Simulation summary

Al2AsP (space group Pmc21) was studied in r2SCAN, where its magnetic moment equals 0.0 μ_B/atom.
The (11-23) face of titanium vanadium molybdenum nitride TiVMoN3 (space group R3, #146) was studied in PBEsol, where its surface energy per unit area equals 3.1 J/m2.
the (010) Ag2MgSiSe3S surface (space group Cm, #8) was studied in r2SCAN, where its surface energy per unit area equals 0.5 J/m2.
Within HSE06, calcium ferrite-type magnesium aluminate is found to have a computed band-gap energy of 7.2 eV.
Within r2SCAN+D4, Mg2FeRu(P2O7)2 (space group P-1) is found to have a V/N of 11 Å^3/atom.
CsCuHfS3 (space group Cmcm) was studied in HSE06, where its computed band-gap energy equals 1.7 eV. Experimentally, it has a band gap of 1.7 eV (powder, diffuse reflectance).
The (210) surface of ZnAl3 (space group Pm-3m) was studied in r2SCAN, where its surface energy per unit area equals 1.0 J/m2.
Within HSE06, Li2ZnZr2N4 (space group Pm) is found to have a computed direct gap E_g^dir of 2.88 eV and a density ρ of 5.32 g/cm^3.
Within r2SCAN, the cerium thorium oxide CeTh7O16 (space group Fm-3m, #225) is found to have a formation energy per atom of -4.1 eV atom⁻¹.
rock-salt lanthanum monotelluride (space group Fm-3m, #225) was studied in r2SCAN, where its computed band-gap energy equals 0.0 eV. Experiment gives it a band gap of 0 eV (NaCl type, a metal, no gap).
Within the study of adsorption in HSE06 (starting from r2SCAN's structures), the (100) face of Cu-Au compound CuAu (space group Pmma, #51) is found to have a HSE06 ΔE_ads(O) of 2.26 eV, an E_ads of OH (HSE06) of 0.90 eV and a HSE06 adsorption energy of O relative to that of OH of 1.36 eV.
Within r2SCAN, the (110) face of zirconium niobium gallium germanide ZrNbGaGe3 (space group C2, #5) is found to have a surface energy per unit area of 1.4 J/m2.